[WC] Ga2HfMoO8 (Cm) (remark: doubtful: it includes the strain energy of another functional's geometry): formation enthalpy = -2.24 eV per atom
[MACE-MPA-0+D3(BJ) (machine-learned potential)] H2ZnO2 (P-3m1): G_VRH = 37.34 GPa, Hill Young's modulus E_H = 96.27 GPa, elastic constant C11 = 140.7 GPa, elastic constant C12 = 71.48 GPa, elastic constant C13 = 33.23 GPa, elastic constant C33 = 133.5 GPa
[HSE06@PBE] AgGaSSe (010) (Cc), film 12.3 angstroms in thickness: computed lowest direct bandgap = 2.343 eV [experiment: AgGaSSe (alloy, I-42d): band gap = 2.33 eV (nanostructure, UV-vis absorption edge extrapolation)]
[vdW-DF-C09] In2GaAlAs4 (Cm): average volume per atom = 26.1 Å³ per atom
[DFT (r2SCAN)] Sc4In3N7 (C2/m), point defect C_N (site 3 of 4), on 1 of 14 sublattice sites: computed maximum bandgap in the neighbourhood of the Fermi energy = 1.549 eV, computed electronic gap between occupied and empty levels = 0.000 eV
[DFT (PBEsol)] Sr2Co2O5 (P4/mmm), N substituting for O (site 2 of 2), 5% N: length of lattice vector a = 5.437 Å, unit-cell edge length c = 3.648 Å, mean distance between the dopant and its 2 nearest neighbours = 1.774 Å, relative change in mean atomic volume = 0.354 %
[r²SCAN+rVV10] SnPtSe4 (P2/m), point defect Zr_Sn, on 1 of 4 sublattice sites: N(E) within ~0.4 eV of E_F = 0.067 states/eV per atom
[RPBE] WTiC2 (11-20) (P-6m2), film 7.2 angstroms in thickness: vacuum work function = 4.09 eV